Calculated properties

formula  symmetry  system  method  remark  result  experiment
Zr4AlSiC2  P-6m2  -  SevenNet-l3i5 (machine-learned potential)  -  frequency of the lowest Γ-point optical mode (negative values denote imaginary frequencies) 70.70 cm^-1  -
wolframite-type GaNbO4  -  -  DFT-r2SCAN  -  Debye temperature ΘD from the average sound velocity 571.4 K  -
CuAl8  I4/mmm  (001) plane strained biaxially by +2%, remaining dimensions unchanged  DFT-r2SCAN  doubtful  E(ε) − E(0) 9.119 meV atom⁻¹  -
Y2C3N6  C2/m  +2% uniaxial strain along [010]  SevenNet-l3i5 (machine-learned potential)  -  E(ε) − E(0) 1.409 meV atom⁻¹; uniaxial tensile stress (negative in compression) 1.708 GPa  -
Hf2WCr2Mo  C2/m  -  MACE-MPA-0 (machine-learned potential)  -  enthalpy of formation -0.13 eV per atom  -
Y2Sc3Ga2N7  I4mm  -  DFT-r2SCAN  -  direction-averaged hole mass mh (harmonic mean) 0.383 m₀  -
SnPtS3Se  Pm  -  DFT-r2SCAN  -  direction-averaged hole mass mh (harmonic mean) 0.635 m₀; median photon energy hν for optical transitions 3.806 eV  -
TiPd3Au2  Cmmm  -  DFT-PBEsol  -  computed band gap 0.00 eV  -
PbMoO4  I41/amd  -  PET-MAD-S 1.6 (machine-learned potential)  -  elastic stiffness constant C44 13.38 GPa; polycrystalline Poisson's ratio ν (Hill average) 0.388; vL (polycrystal) 3.905 km/s; transverse sound velocity vt of the polycrystalline aggregate 1.673 km/s; Debye temperature ΘD from the average sound velocity 218.4 K  PbMoO4 (I41/a): Poisson's ratio 0.348 (298 K, Hill average from single-crystal elastic constants, ultrasonic pulse), longitudinal speed of sound 3.66 km/s, transverse speed of sound 1.876 km/s (298 K, Hill average from single-crystal elastic constants, ultrasonic pulse); PbMoO4 (scheelite, I41/a): Debye temperature 190 K (from elastic constants)
LiNbRhGa  F-43m  -  rSCAN  -  electron band mass 0.28 m₀  -
SnO  Pnma  -  DFT (LDA)  doubtful: it relaxed to a cell whose proportions differ from the given one's by over 8%  volume per atom 16.7 Å³ per atom  SnO (P4/nmm): volume 17.46 Å³/atom (diffraction)
orthorhombic In2W3O12  -  -  AM05  -  computed band gap 4.42 eV  -
Fe3Pd2Ni  C2/m  under 9 GPa  DFT-PBEsol  -  net spin moment 1.58 μB per atom  -
NaCuMnSe2  Cm  +0.8% biaxial strain in the (001) plane  DFT-r2SCAN  -  electron band mass 0.20 m₀  -
zinc-blende MgTe  -  -  DFT-PBEsol  -  direction-averaged hole mass mh (harmonic mean) 0.404 m₀  -
Cs4BiAsO5  Cm  -  v2-sregTM  -  median photon energy hν for optical transitions 7.481 eV  -
LaCu3O4  Pm-3n  at 4 GPa  DFT-PBEsol  -  volume per atom 11.3 Å³ per atom  -
CrGaF6  R-3  -  DFT-PBEsol  -  largest atomic spin magnetic moment 2.701 μ_B  -
Ag2HfWO6  R3  -  DFT-HSE06  -  mass density 8.070 g/cm3; nearest-neighbor distance averaged over all atoms 2.028 angstrom; lattice parameter along the a axis 5.392 angstrom; cell parameter along the c axis 16.52 angstrom; avg. NN distance at the W site (6 neighbors) 1.928 angstrom  -
Mo2RhNi8  C2/m  -  DFT-PBEsol  -  enthalpy of formation -0.08 eV per atom  -
RbKSnCl6  I-4  -  PET-OMAD-S+D3(BJ) (machine-learned potential)  -  enthalpy of formation -1.65 eV per atom  -
Ni5Ag3  Fmmm  uniaxially strained by -1.2% along [100]  PBEsol+DMFT  -  computed band gap 0.00 eV  -
Ga6AsBi5  C222  -  PET-MAD-S 1.6 (machine-learned potential)  -  volume per atom 30.4 Å³ per atom  -
Co2NiCu5  C2/m  -  DFT-PBEsol  -  computed band gap 0.00 eV  -
Mg2Ti4CN  P-3m1  -3% uniaxial strain along [0001]  SCAN  -  density of states within about 0.2 eV of the Fermi energy 0.603 states/eV per atom  -
Sr3MnN3  P63/m  ferromagnetic configuration  DFT-HSE06  -  net spin moment 0.29 μB per atom  -
PtAu5  P2/m  -  DFT-PBEsol  -  volume per atom 16.9 Å³ per atom  -
Ge8SiC7  P3m1  -  GFN1-xTB (tight binding)  doubtful: it relaxed to a cell whose proportions differ from the given one's by over 8%  density of states within about 0.4 eV of the Fermi energy 0.251 states/eV per atom  -
BaRuAs  P4/nmm  -  r²SCAN+D3(BJ)  without LO-TO splitting  ω_max(Γ) 270 cm^-1  -
ZnSnO3  I4/mcm  -  DFT-PBEsol  doubtful  direction-averaged hole mass mh (harmonic mean) 1.853 m₀  -
TiAu2Ga  P4/mmm  -  WC  -  computed band gap 0.00 eV  -
Ta2Nb3Pt  Cmmm  -  DFT-PBEsol  -  bulk modulus 215 GPa  -